formula  space group  system  theory  remark  theoretical band gap [eV]  lab value
Mg2Ta2Sc  I4/mmm  -  MS2  -  0.0  -
GaZr2B  R-3m, rhombohedral  -  HISS  -  0.0  -
InGeP  P3m1, trigonal  +1.5% biaxial strain in the (0001) plane  hybrid DFT (HSE06)  -  0.6  -
BiScS3  R3c, rhombohedral  -2% biaxial strain in the (0001) plane  hybrid DFT (HSE06)  -  2.3  -
TaCo2Ni  I-4m2  +3% shear strain between [100] and [001]  hybrid DFT (HSE06)  -  0.0  -
Bi3Cu3Te5Se  Cm, monoclinic  -  DFT (PBEsol)  doubtful: two programs disagree under PBEsol  0.1  -
NbTl3O4  I-42m, tetragonal  -  DD-r2SCANH  -  3.0  -
Ga2S2Te  I41md, tetragonal  -0.5% uniaxial strain along [100]  DFT (PBEsol)  -  2.0  -
Rb3CsP2Br10  Pmm2, orthorhombic  at 1.5 GPa  DD-PBE0+SOC  -  3.9  -
HfLu2SrO6  R-3, rhombohedral  +2% biaxial strain in the (0001) plane, other dimensions held  hybrid DFT (HSE06)  -  5.3  -
Al2Co2AuFeTi2  P-4m2, tetragonal  -0.75% biaxial strain in the (001) plane  PBEsol+DMFT  -  0.0  -
HgMoF6  R-3  -  hybrid DFT (HSE06)  -  1.0  -
In3Ni5  Cmmm, orthorhombic  -  HSEsol  -  0.0  -
h-WO3  P6/mmm, hexagonal  +1.12% shear strain between [1-100] and [0001]  GW (G0W0 from PBEsol)  -  1.3  WO3 (hexagonal, P6/mmm): band gap = 2.74 eV (nanostructure, UV-vis diffuse reflectance)
ReTe2Cl12  P-1  +2.4% uniaxial strain along [001]  B1WC  -  2.1  -
Xe  P63/mmc  -  DD-RSH-CAM  -  10.3  Xe (Fm-3m): band gap = 9.3 eV (exciton series limit in absorption and reflection)
ZnNiFe2C  P4/mmm, tetragonal  -  PBEsol+DMFT  -  0.0  -
SnSiAs2  I-42d  -  rMS-RPBEl  -  0.0  -
WZnPb2O6  I4/m, tetragonal  at 12 GPa  DD-RSH-CAM  -  3.5  -
BiAgCs2Br6  Fm-3m, cubic  +3% biaxial strain in the (111) plane, other dimensions held  HSE06@PBE  -  2.1  unstrained BiAgCs2Br6 (double perovskite, Fm-3m): band gap = 1.95 eV
PbHgMg4Se4Te2  Cm, monoclinic  +3% biaxial strain in the (010) plane  DFT-LDA  -  0.8  -
CrNb5  Cmmm, orthorhombic  -  hybrid DFT (HSE06)  -  0.0  -
MnCr3Se8  R-3m, rhombohedral  -  DFT-LDA  -  0.0  -
Ga3AlPSb3  R3m  -  OFR2  -  0.0  -
Mo2W2Se3Te5  Cm, monoclinic  at 8 GPa  hybrid DFT (HSE06)  -  0.8  -
Al5Ga3P6Sb2  Cm  on the lattice of Al5Ga3As6Sb2  DFT (r2SCAN)  -  0.6  -
cubic K2TeBr6  -  -1% uniaxial strain along [001]  evGW@r2SCAN  -  3.7  unstrained K2TeBr6 (P21/c): optical gap = 2.17 eV (optical)
Ge3As2Sb  C2/m, monoclinic  +3% biaxial strain in the (001) plane  HSE06+D3  -  0.8  -
BeHg3SeTe3  Amm2  -  DFT-LDA  -  0.0  -
AlIn3P2As2  Cm, monoclinic  -  hybrid DFT (HSE06)  -  1.4  -
Zn3Cd3Se5Te  P3m1, trigonal  -  SCAN0  -  2.2  -
Ni2Pt2Fe3Mn3  P4mm, tetragonal  at 1.5 GPa  HSE03  -  0.0  -